Calculated properties

Task: estimate the revPBE+D3 result for C15 ZrFe2 (Fd-3m).
Answer: formation energy -0.33 eV/atom
When it is measured, the formation enthalpy is -75 kJ/mol (give or take 0.021, at 298 K, from a review of thermodynamic studies).

Task: estimate the rev-vdW-DF2 result for cubic Co3O4.
Answer: lattice parameter a 8.056 Å
Experiment gives it a = 8.083 Å (normal spinel, powder XRD).

Task: estimate the rVV10 result for tetragonal AgGaS2.
Answer: effective isotropic shear modulus μ 18.2 GPa, polycrystalline Young's modulus E 49.8 GPa, Poisson's ratio of a randomly oriented polycrystal 0.367, elastic constant C11 82.0 GPa, elastic constant C12 55.8 GPa and elastic constant C13 54.2 GPa
In experiments on it, the shear modulus is 19 GPa, the Young's modulus is 52 GPa, the Poisson's ratio is 0.37, the C11 is 87.9 GPa (chalcopyrite, Brillouin scattering), the C12 is 58.4 GPa (tetragonal, single crystal, 298 K) and the C13 is 59.2 GPa (chalcopyrite, Brillouin scattering).

Q: What does DD-RSH-CAM with spin-orbit coupling give for tetragonal TlS (I4/mcm) (on the r2SCAN+rVV10 structure)?
A: The theoretical band gap is 1.16 eV.
Experimentally, it has a band gap of 0.9 eV.

Task: estimate the PBE0 result for CeMoO4Cl (Pc).
Answer: formation energy -2.61 eV/atom

Q: What does HSE06+D3 give for tetragonal Hf3Si2 (P4/mbm)?
A: The volume is 17.3 Å³ per atom.

Task: estimate the revPBE result for tetragonal CsAg5Te3 (P4_2/mnm).
Answer: lattice parameter a 15.167 Å and cell parameter along the c axis 4.740 Å
As measured, CsAg5Te3 (P42/mnm) has a = 14.67, c = 4.6 Å.

Q: What does hybrid DFT (HSE06) give for orthorhombic MgFe2O4 (Imma) (cell and ions relaxed in r2SCAN+rVV10) (remark: on the structure from r²SCAN+rVV10, of the electrons alone, at long wavelengths)?
A: The refractive index (RI) is 2.17 and the birefringence is 0.0745.
Experimentally, MgFe2O4 (spinel, Fd-3m) has a refractive index of 2.35 (at 589 nm).

Q: What does HSEsol give for rutile SnO2 (P4_2/mnm)?
A: The volume is 11.8 Å³ per atom.
Measurements on SnO2 (P42/mnm) find a volume of 11.92 Å³/atom (diffraction).

Task: estimate the r²SCAN+rVV10 result for tetragonal LaCuOTe (P4/nmm).
Answer: lattice parameter a 4.164 Å and cell parameter along the c axis 9.277 Å
Experimentally, it has a = 4.178 Å (single crystal, 153 K, single-crystal X-ray diffraction).

Q: What does revPBE give for UB2 (P6/mmm)?
A: The net magnetic moment μ is 0.00 μB per atom.

Task: estimate the r²SCAN+rVV10 result for orthorhombic MoPt (Pmma).
Answer: lattice parameter a 4.465 Å, unit-cell parameter b 2.721 Å and cell parameter along the c axis 4.937 Å
Measurements on it find a = 4.475, b = 2.729, c = 4.914 Å (on the paper's own axes).

Q: What does CAM-B3LYP give for Pb4Ga4GeS12 (P-421c) (on the r2SCAN structure)?
A: The theoretical band gap is 5.78 eV.
In experiments on it, the band gap is 2.35 eV (tetragonal, approximate).

Q: What does r²SCAN+rVV10, corrected for spin-orbit coupling give for orthorhombic BaI2 (Pnma)?
A: The theoretical band gap is 3.34 eV.

Task: estimate the QSGW with the vertex result for zinc-blende BeTe (at the r²SCAN equilibrium geometry).
Answer: theoretical band gap 3.30 eV
In experiments on it, the band gap is 2.8 eV.

Q: What does revPBE+D3 give for orthorhombic EuZnGeS4 (Fddd)?
A: The lattice parameter a is 12.046 Å, the unit-cell parameter b is 20.022 Å and the cell parameter along the c axis is 19.984 Å.
In experiments on it, a = 12.234, b = 20.398, c = 20.682 Å (296 K, diffraction, on the paper's own axes).

Task: estimate the B3LYP result for spinel FeV2O4.
Answer: lattice parameter a 8.547 Å
Experimentally, FeV2O4 (Fd-3m) has a = 8.47 Å (spinel).

Q: What does vdW-DF3-opt2 give for monoclinic Mo2S3 (P2_1/m)?
A: The theoretical band gap is 0.00 eV.

Task: estimate the B3LYP result for siderite (FeCO3) (R-3c).
Answer: high-frequency dielectric constant ε∞ 3.23

Task: estimate the DD-RSH-CAM with r²SCAN's spin-orbit coupling result for orthorhombic CsBi3Se5 (Pnma) (cell and ions relaxed in r2SCAN+rVV10).
Answer: theoretical band gap 0.99 eV

Task: estimate the rev-vdW-DF2 result for spinel FeCr2S4 (Fd-3m).
Answer: volume 16.9 Å³ per atom
Experimentally, it has a volume of 17.83 Å³/atom (diffraction).

Task: estimate the vdW-DF3-opt2 result for ZnAl2O4 spinel (Fd-3m).
Answer: elastic constant C33 288 GPa, elastic constant C44 141 GPa and elastic constant C66 141 GPa
Experimentally, it has a C44 of 139 GPa (spinel, single crystal, 298 K, Brillouin scattering).

Q: What does PBE0 give for monoclinic CeWO4Cl (Pc)?
A: The volume is 15.9 Å³ per atom.
Experiment gives it a volume of 15.78 Å³/atom (298 K, diffraction).

Q: What does DD-RSH-CAM with spin-orbit coupling give for CdTe (cell and ions relaxed in r2SCAN+rVV10)?
A: The theoretical smallest direct gap is 1.67 eV.
Measurements on it find a band gap of 1.44 eV.